{"compound": "Zr2TiS6", "space_group": "C2/m", "method": "rev-vdW-DF2", "atomic volume [Å³ per atom]": 21.2}
{"compound": "CdSnO2", "space_group": "Cmc21", "method": "rVV10", "atomic volume [Å³ per atom]": 15.9}
{"compound": "NaNbO2", "space_group": "P63/mmc", "method": "r2SCAN", "atomic volume [Å³ per atom]": 11.0, "experimental value": "volume = 11.01 Å³/atom (diffraction)"}
{"compound": "Fe3Co2O5", "space_group": "R-3m", "system": "under uniaxial strain of -1.5% in the [0001] direction", "method": "PET-OMat-S (machine-learned potential)", "remark": "doubtful: it relaxed to a cell whose proportions differ from the given one's by over 8%", "atomic volume [Å³ per atom]": 10.3}
{"compound": "SiGe", "space_group": "Cm", "method": "Tersoff (force field)", "atomic volume [Å³ per atom]": 21.3}
{"compound": "Na2Al2SiSn", "space_group": "P4mm", "method": "PET-OMat-S (machine-learned potential)", "atomic volume [Å³ per atom]": 23.4}
{"compound": "Mg2ZnO3", "space_group": "P-3m1", "system": "+2% biaxial strain in the (0001) plane", "method": "BLYP", "atomic volume [Å³ per atom]": 12.2}
{"compound": "Sm2NiAlO6", "space_group": "P4/mmm", "system": "pressurized to 4.5 GPa", "method": "PBE", "atomic volume [Å³ per atom]": 10.5}
{"compound": "ordered Sc0.5In0.5N", "space_group": "P3m1", "method": "PBEsol", "atomic volume [Å³ per atom]": 14.8}
{"compound": "Mn7Co", "space_group": "Im-3m", "method": "PBE", "remark": "doubtful", "atomic volume [Å³ per atom]": 11.6}
{"compound": "Sn5C3", "space_group": "Pm", "system": "pressurized to 3 GPa", "method": "r2SCAN", "atomic volume [Å³ per atom]": 18.6}
{"compound": "CaHfNi2C2", "space_group": "P-4m2", "system": "(001)-plane biaxial strain: -2%", "method": "AM05", "atomic volume [Å³ per atom]": 13.6}
{"compound": "ordered Al0.5Ga0.5As", "space_group": "P3m1", "method": "PBEsol", "atomic volume [Å³ per atom]": 22.8}
{"compound": "PbSi3C2Ge2", "space_group": "P3m1", "method": "GFN1-xTB (tight binding)", "atomic volume [Å³ per atom]": 17.3}
{"compound": "ordered WS0.5Se1.5", "space_group": "Pmn21", "system": "(001)-plane biaxial strain: -2.25%", "method": "PBE+D3(BJ)", "atomic volume [Å³ per atom]": 18.6}
{"compound": "In2AlN3", "space_group": "P-3m1", "system": "under uniaxial strain of +2.4% in the [11-20] direction", "method": "PBEsol", "atomic volume [Å³ per atom]": 11.3}
{"compound": "CrNbCSi", "space_group": "R3m", "system": "(0001)-plane biaxial strain: -2.4%", "method": "PBEsol", "atomic volume [Å³ per atom]": 11.9}
{"compound": "Cs2SnCl3I3", "space_group": "R3m", "method": "SevenNet-l3i5+D3(BJ) (machine-learned potential)", "atomic volume [Å³ per atom]": 38.4}
{"compound": "ordered Ge0.5Si0.5O2", "space_group": "Imm2", "system": "pressurized to 5 GPa", "method": "PET-OMat-S (machine-learned potential)", "atomic volume [Å³ per atom]": 16.7}
{"compound": "IrNiCu", "space_group": "P3m1", "method": "PBEsol", "atomic volume [Å³ per atom]": 12.2}
{"compound": "BaCaFe2O6", "space_group": "P4/mmm", "method": "SevenNet-l3i5 (machine-learned potential)", "atomic volume [Å³ per atom]": 12.2}
{"compound": "RuNiCuAl", "space_group": "P4mm", "system": "under uniaxial strain of +1% in the [001] direction", "method": "SevenNet-0 (machine-learned potential)", "remark": "doubtful: it relaxed to a cell whose proportions differ from the given one's by over 8%", "atomic volume [Å³ per atom]": 12.6}
{"compound": "MgGaAlSe4", "space_group": "I-4", "method": "PET-MAD-S 1.6+D3(BJ) (machine-learned potential)", "atomic volume [Å³ per atom]": 25.0}
{"compound": "Cd2Bi", "space_group": "P63/mmc", "method": "PBEsol", "atomic volume [Å³ per atom]": 25.3}